Calculated properties

Q: What does r2SCAN+U give for CeWO₄Cl [Pc]?
A: The total magnetic moment per atom is 0.1 μB/atom.

Task: estimate the r2SCANh result for B2 TiNi [Pm-3m].
Answer: total magnetic moment per atom 1.0 μB/atom

Q: What does optB88-vdW give for ilmenite NiTiO₃ [R3̄] (remark: in its own antiferromagnetic order)?
A: The total magnetic moment per atom is 0.0 μB/atom.
Measurements on it find a saturation moment per atom of 0.446 μB (in a saturating field, 1.5 K, pulsed-field magnetisation).

Task: estimate the BLYP result for FeOCl [Pmmn] (remark: it relaxed far from the starting structure; in its own antiferromagnetic order).
Answer: total magnetic moment per atom 0.0 μB/atom

Q: What does r²SCAN give for orthorhombic CoP?
A: The total magnetic moment per atom is 0.1 μB/atom.

Task: estimate the r2SCAN+rVV10 result for Sm2Mn3Sb4S12 [C2/m] (remark: in its own antiferromagnetic order; 4f moments left out).
Answer: total magnetic moment per atom 0.0 μB/atom

Q: What does RPBE give for CuV2S4 [Fd-3m]?
A: The total magnetic moment per atom is 0.4 μB/atom.

Task: estimate the BEEF-vdW result for Ni₂SiO₄ [Fd3̄m] (remark: in its own antiferromagnetic order).
Answer: total magnetic moment per atom 0.0 μB/atom

Q: What does BLYP give for L12 ScPt₃?
A: The total magnetic moment per atom is 0.0 μB/atom.

Task: estimate the r2SCANh result for NaV2O5 [Pmmn] (remark: in its own antiferromagnetic order).
Answer: total magnetic moment per atom 0.0 μB/atom

Q: What does MS2 give for Tb3Fe5O12 [Ia-3d] (remark: 4f moments left out)?
A: The total magnetic moment per atom is 0.2 μB/atom.
Experimentally, it has a saturation moment per atom of 0.91 μB (garnet, 0 K).

Task: estimate the LAK result for spinel MnFe₂O₄.
Answer: total magnetic moment per atom 0.7 μB/atom
In experiments on it, the saturation moment per atom is 0.657 μB (spinel).

Task: estimate the rVV10 result for A15 Nb₃Au.
Answer: total magnetic moment per atom 0.0 μB/atom

Q: What does PBE+D3 give for huntite-type GdFe₃(BO₃)₄ (remark: D3 may have made this false; in its own antiferromagnetic order)?
A: The total magnetic moment per atom is 0.0 μB/atom.

Q: What does optB88-vdW give for sodium ytterbium sulfide (NaYbS₂) [R3̄m] (remark: in its own antiferromagnetic order)?
A: The total magnetic moment per atom is 0.0 μB/atom.
Measurements on it find a saturation moment per atom of 0.4 μB (in a saturating field, in the basal plane, high-field magnetization).

Q: What does r2SCAN0 give for BaFeSi₄O₁₀ [P4/ncc] (remark: in its own antiferromagnetic order)?
A: The total magnetic moment per atom is 0.0 μB/atom.

Q: What does r2SCAN+D3 give for kosmochlor (NaCrSi₂O₆)?
A: The total magnetic moment per atom is 0.3 μB/atom.

Q: What does revPBE+D3 give for inverse spinel CuFe₂O₄ [Imma] (remark: D3 may have made this false)?
A: The total magnetic moment per atom is 0.1 μB/atom.
When CuFe2O4 (spinel, Fd-3m) is measured, the saturation moment per atom is 0.186 μB (0 K).

Task: estimate the revTPSS result for gamma-TiAl [P4/mmm].
Answer: total magnetic moment per atom 0.0 μB/atom

Task: estimate the r2SCAN+rVV10 result for L12 ScRh₃.
Answer: total magnetic moment per atom 0.0 μB/atom

Task: estimate the vdW-DF3-opt2 result for blue vitriol (CuSO₄·5H₂O).
Answer: total magnetic moment per atom 0.0 μB/atom

Task: estimate the RPBE result for Sr₂(VO)₃(SeO₃)₅ [Pnma] (remark: it relaxed far from the starting structure; in its own antiferromagnetic order).
Answer: total magnetic moment per atom 0.0 μB/atom

Task: estimate the PBEsol result for MnPSe₃ [R3̄] (remark: in its own antiferromagnetic order).
Answer: total magnetic moment per atom 0.0 μB/atom

Q: What does r²SCAN give for nickel sulfide (Ni₃S₂) [R32]?
A: The total magnetic moment per atom is 0.0 μB/atom.